First-principles data

crystal  symmetry  case  experimental value  theory  result
tetragonal GaAlTeO6  P4_2nm  -  -  HSE06 hybrid DFT  average volume per atom 9.9 Å³/atom
trigonal MgBeMn2Ga4Mo3O16  P3m1  -  -  HSE06 hybrid DFT  computed smallest valence-to-conduction band separation at the same k-point 2.55 eV; computed fundamental gap including spin–orbit effects 2.36 eV; volumetric mass density 5.62 g/cm^3; energy relative to the most stable decomposition products 20 meV atom⁻¹
tetragonal Y4BiMgSe4  I4/m  -  -  r²SCAN+rVV10  average volume per atom 24.7 Å³/atom
orthorhombic Pt2ThSe4  Cmmm  -  -  Meep, on r²SCAN+rVV10  wire grid polarizer contrast ratio at 248 nm 34.3 dB; wire-grid transmittance T at λ = 248 nm 44 %
BeTe  P63mc  -  BeTe (F-43m): band gap 2.8 eV  HSE06 hybrid DFT  computed energy gap 2.88 eV
rhombohedral BaFe3NiP12  R-3  -  -  r2SCAN meta-GGA  bulk modulus B 149 GPa
orthorhombic NaAlSb4  Pnma  temperature: 600, bands: hse06, carriers: electrons, doping: 19  -  AMSET without the carriers' screening of phonons (r²SCAN's bands fitted to HSE06's, with spin-orbit coupling)  Fröhlich scattering fraction for electrons in the impurity-free crystal at 600 K 85 %; polar optical phonon scattering rate of electrons in the pure crystal at 600 K 62.4 per ps; AMSET n-type conductivity at 600 K for n = 10¹⁹ cm⁻³ 79 S/cm; thermoelectric power from AMSET for 10¹⁹ electrons/cm³ at 600 K -353 uV/K
tetragonal GeBrCl2  P4/mmm  -  -  r²SCAN+rVV10  computed energy gap 0.00 eV
tetragonal LuNi2B2C  I4/mmm  -  electron–phonon coupling constant 1.14 (single crystal, by McMillan's formula, from Tc and the Debye temperature)  linear response in PBEsol  EPC constant λ 0.82
tetragonal CuAuAl2Te4  I-4  temperature: 600, bands: hse06, carriers: electrons, doping: 19  -  AMSET without the carriers' screening of phonons (r²SCAN's bands fitted to HSE06's, with spin-orbit coupling)  polar optical phonon scattering rate of electrons in the pure crystal at 600 K 29.1 per ps; thermoelectric power from AMSET for 10¹⁹ electrons/cm³ at 600 K -148 uV/K
hexagonal In3PO4  P6_3  -  -  r²SCAN+rVV10  volumetric mass density 5.29 g/cm^3; energy relative to the most stable decomposition products 66 meV atom⁻¹; cohesive energy 4.53 eV per atom
monoclinic NdSBr  P2_1/c  -  volume 27.81 Å³/atom (diffraction)  r2SCAN meta-GGA  average volume per atom 28.7 Å³/atom